Simulation summary

Formula	Space group	System	Method	Remark	Result	observed
Al2InGaSb4	P-42m, No. 111	-	PET-OMat-S (machine-learned potential)	-	longitudinal wave velocity of the polycrystalline aggregate 4.079 km/s; aggregate shear-wave velocity VS 2.301 km/s; Debye characteristic temperature from elastic data 240.8 K	-
hexagonal CdTe	-	V_{Te}⁰ center, 36-atom cell	r2SCAN	-	average outward displacement of the defect's nearest neighbors -0.335 Å; maximum displacement of a host atom from its unrelaxed position 0.750 Å	-
SnSi2	P3m1	(11-20) surface, 8.3 Å film, hydrogen-capped	HSE06	-	electron affinity 3.2 eV	-
Pt2GeSi	Pmc2_1, No. 26	(010) surface plane, 6.1 Å film	PBE	-	calculated band gap Eg 0.0 eV	-
BiSbTe3	P2/m	sheet, 1 layer	PBE+D3(BJ)	-	formation energy per atom -0.1 eV atom⁻¹	-
Ta2Ti2P3N	I4/mmm, No. 139	-	LDA	doubtful: the cell and its end members may not have kept one structure	E_mix (ref. TaTiN2 and TaTiP2, both P4/mmm) 205.3 meV per atom	-
Zn5S4Se	R3m, No. 160	-	PBE	doubtful: it includes the strain energy of another functional's geometry	formation energy per atom -0.8 eV atom⁻¹	-
Au2Ge2Te5	P-3m1, No. 164	-	PBE	without LO-TO splitting	top zone-centre optical mode 145 1/cm	-
CdSnP2	R3m, No. 160	Te_{P} center (next to 3 Cd and 1 Sn), 12.5% Te	PBEsol	-	D(E) averaged from about 0.4 eV below to about 0.4 eV above EF 0.195 states/eV per atom	-
LiHS	Ama2, No. 40	V_{Li}⁰ center, 48-atom cell	PBEsol	-	calculated maximum bandgap in the neighbourhood of the Fermi energy 2.440 eV; calculated occupied-unoccupied gap 0.653 eV	-
TaW2Si6	Fmmm, No. 69	-	PBE	-	calculated band gap Eg 0.0 eV	-
ScCu2InO4	C2/m, No. 12	(010) surface plane, 6.5 Å film	PBEsol	-	valence band maximum below the vacuum level 4.7 eV	-
In2TeSe	R3m, No. 160	2D form, 3 layers	MACE-MPA-0+D3(BJ) (machine-learned potential)	-	cleavage energy 0.3 J m⁻²	-
NbO2	I4_1/a, No. 88	-	WC	-	calculated maximum bandgap in the neighbourhood of the Fermi energy 1.427 eV; calculated occupied-unoccupied gap 0.151 eV	NbO2 (distorted rutile (low-temperature tetragonal), I41/a): band gap = 0.57 eV (film, 20 nm, FTIR reflectance and transmittance)
MnO	-	(001)-oriented slab, about 11 Å thick, with Fe for the outermost Mn	PBEsol	-	work function Φ 3.6 eV	-
TiMoN2	P-3m1, No. 164	(10-10) surface plane, 7.4 Å film	PBEsol	-	γ_surf 2.3 J m⁻²	-
In2GaPAs2	P3m1	neutral As interstitial, 24-atom cell, from the pure elements	r2SCAN	doubtful: it includes the strain energy of another functional's geometry	E_form 2.2 eV	-
Li2TaSbO6	R3, No. 146	Ti_{Ta} center, 1 in 4	r2SCAN	-	cell parameter a 5.110 Å; c lattice constant 13.70 Å; ⟨dNN⟩ (dopant site, 6-fold coordination) 1.977 Å; per-atom volume change ΔV/V0 -0.503 %	-
SiGe3	P-4m2, No. 115	Cu_{i}⁰ center, 32-atom cell, Si-rich	PBEsol	-	E_form 1.7 eV	-
A15 Zr3Sn	Pm-3n	neutral Sn-on-Zr antisite, 32-atom cell, Sn-rich	PBEsol	-	E_form -0.9 eV	-
Zr3VN4	P4/mmm, No. 123	Pb_{V} center, 1 in 4	PBE	-	energy of substitution 4.5 eV	-
rhombohedral MoS2	-	2D form, 4 layers	PBE+D3(BJ)	doubtful	valence band maximum below the vacuum level 5.3 eV	MoS2 (2H monolayer, P63/mmc): ionisation energy = 6.02 eV (monolayer, UPS)
NbTa2VSe8	P-1	-	r2SCAN	not the ground state	average nearest-neighbor distance around Ta (CN = 6) 2.565 Å	-
CdZnTe2	P3m1, No. 156	(11-20) surface plane, 9.0 Å film	PBE	-	average nearest-neighbor distance 2.695 Å; film thickness (nucleus to nucleus) 7.546 Å; closest atom–atom distance 2.595 Å	-